NaNCO (space group R3m), at 2.5 GPa by LDA -> hole effective mass (harmonic mean over directions) 1.971 mₑ
cubic platinum (space group Fm3̄m, #225) by GFN1-xTB (tight binding) -> mean atomic volume 17.3 A^3/atom [experiment: volume 15.09 Å³/atom (diffraction)]
orthorhombic SiGe (space group Imm2, #44) by PBEsol -> bulk modulus B 74 GPa
CuAu-ordered GaAlN₂, biaxially strained by +1% in the (001) plane by PBEsol -> theoretical bandgap 2.74 eV
NaBiS2 (space group R-3m) by PBEsol (remark: without LO-TO splitting) -> highest Γ-point phonon frequency 253 1/cm
tetragonal Ca₂ZnAs₂ (space group I4/mmm, #139) by PBEsol+D3(BJ) -> lowest zone-center optical phonon frequency (negative if imaginary) 34.22 1/cm
rhombohedral Li₃In₂ (space group R3̄m, #166) by PBEsol -> DOS near E_F (about ±0.2 eV) 0.208 states/eV per atom, intraband plasma frequency ω_p (isotropic average) 5.428 eV, in-plane Drude plasma frequency 5.796 eV, c-axis Drude plasma frequency 4.604 eV, directionally averaged resistivity–mean free path product 16.83 10⁻¹⁶ Ω m², basal-plane ρλ 14.88 10⁻¹⁶ Ω m²
tetragonal Ba₂SeO (space group P4/mmm, #123) by HSE06@PBE -> theoretical bandgap 2.82 eV
tetragonal B₂NAs (space group P4̄m2, #115), under 6 GPa pressure by rev-vdW-DF2 -> mean atomic volume 9.4 A^3/atom
cubic HfPtSi (space group F4̄3m, #216) by HSE06 -> theoretical min. direct gap 2.841 eV
c-boron nitride, biaxially strained by -0.5% in the (001) plane by PBEsol -> mean atomic volume 5.8 A^3/atom [experiment: unstrained BN (F-43m): volume 5.91 Å³/atom (diffraction)]
rhombohedral K₄BeAs₂ (space group R3̄m, #166) by PBEsol -> lowest zone-center optical phonon frequency (negative if imaginary) 40.10 1/cm, mean κ_lat (T = 300 K) 1.097 W m-1 K-1, κ_L (⊥ c, 300 K) 1.167 W m-1 K-1, c-axis κ_lat at 300 K 0.958 W m-1 K-1, mean phonon thermal conductivity κ_ph at 300 K, excluding phonon-isotope scattering 1.099 W m-1 K-1
omega-titanium by MEAM (force field) -> mean atomic volume 17.7 A^3/atom [experiment: Ti (P63/mmc): volume 17.64 Å³/atom (diffraction)]
fluorite-type PtAl2 (space group Fm-3m) by PBE+rVV10L -> DOS near E_F (about ±0.2 eV) 0.396 states/eV per atom, Fermi-surface average of v_F 9.876 10⁵ m/s, intraband plasma frequency ω_p (isotropic average) 7.941 eV, directionally averaged resistivity–mean free path product 8.236 10⁻¹⁶ Ω m²
Cs2AgSbCl6 double perovskite (space group Fm-3m), at 4 GPa by PBEsol -> hole effective mass (harmonic mean over directions) 0.306 mₑ
L12 Pt3In (space group Pm-3m), -1.5% biaxial strain in the (001) plane, other dimensions held by PBEsol -> e-ph resistivity at 300 K (I ∥ ab) 16.98 μΩ-cm, phonon-limited resistivity along the c axis at 300 K 18.06 μΩ-cm, λ_e-ph 0.364, electron mean free path at 300 K 6.480 nm
rhombohedral potassium bismuth disulfide (space group R3̄m, #166) by LDA (remark: doubtful) -> hole effective mass (harmonic mean over directions) 1.690 mₑ
cubic VFeBi (space group F4̄3m, #216) by PET-OMat-S (machine-learned potential) -> bulk modulus B 144 GPa
cubic Mo₃Ag (space group Pm3̄n, #223) by BLYP -> theoretical bandgap 0.00 eV
HgInO2 (space group P63/mmc) by r2SCAN -> ρ_calc 9.012 g cm⁻³, mean nearest-neighbor separation 2.223 Å, cell parameter a 3.292 Å, lattice parameter c 13.64 Å, average of the 2 shortest interatomic distances from the Hg site 2.324 Å
LaMgBN (space group P4/nmm) by PBEsol -> lowest zone-center optical phonon frequency (negative if imaginary) 97.64 1/cm, e-ph resistivity at 300 K (I ∥ ab) 18.57 μΩ-cm, phonon-limited resistivity along the c axis at 300 K 86.50 μΩ-cm, λ_e-ph 0.499, electron mean free path at 300 K 6.536 nm
tetragonal CsO2 (space group I4/mmm), +3% biaxial strain in the (110) plane by CHGNet 0.3.0 (machine-learned potential) -> energy relative to the unstrained structure 4.401 meV/atom, mean in-plane stress σ_∥ (positive = tensile) 0.756 GPa
rhombohedral boron subphosphide (space group R3̄m, #166), biaxially strained by +1.2% in the (0001) plane by PET-OMat-S (machine-learned potential) -> mean atomic volume 8.9 A^3/atom
NiB (space group Cmcm) by PET-MAD-S 1.6 (machine-learned potential) -> mean atomic volume 7.9 A^3/atom [experiment: volume 8.02 Å³/atom (diffraction)]
rhombohedral ScInN₂ (space group R3̄m, #166) by TPSS -> hole effective mass (harmonic mean over directions) 0.413 mₑ
LiI (space group P63mc) by PBEsol -> G_H 4.53 GPa, Young's modulus (Voigt–Reuss–Hill average) 12.43 GPa, elastic stiffness constant C11 22.27 GPa, elastic stiffness constant C12 13.63 GPa, elastic stiffness constant C13 12.38 GPa [experiment: LiI (NaCl structure, Fm-3m): Young's modulus 27.45 GPa (polycrystal, 298 K, Voigt-Reuss-Hill average of single-crystal constants, from single-crystal elastic constants); LiI (rock salt, Fm-3m): shear modulus 10.89 GPa (single crystal, 295 K, Hill average of single-crystal constants, ultrasonic pulse)]
B2 BePd (space group Pm-3m) by PBEsol -> mean atomic volume 11.0 A^3/atom [experiment: volume 11.13 Å³/atom (diffraction)]
shandite-type Ni₃Sn₂S₂, under 7.5 GPa pressure by PBE -> DOS near E_F (about ±0.2 eV) 0.498 states/eV per atom
tetragonal TiMoC (space group I4₁md, #109) by PET-OMat-S (machine-learned potential) -> bulk modulus B 198 GPa
hexagonal diamond elemental silicon by GW (G0W0 from PBE) -> theoretical bandgap 0.90 eV [experiment: band gap 1.2 eV (4-layer polytype, optical transmission)]
half-Heusler TiIrSb by LDA -> elastic stiffness constant C44 75.48 GPa, ν_VRH 0.331, longitudinal acoustic velocity (polycrystalline average) 5.041 km/s, speed of sound (shear waves, polycrystal) 2.533 km/s, Θ_D (elastic) 319.8 K
tetragonal Co₂ZrSi₂ (space group I4/mmm, #139) by LDA -> mean atomic volume 12.9 A^3/atom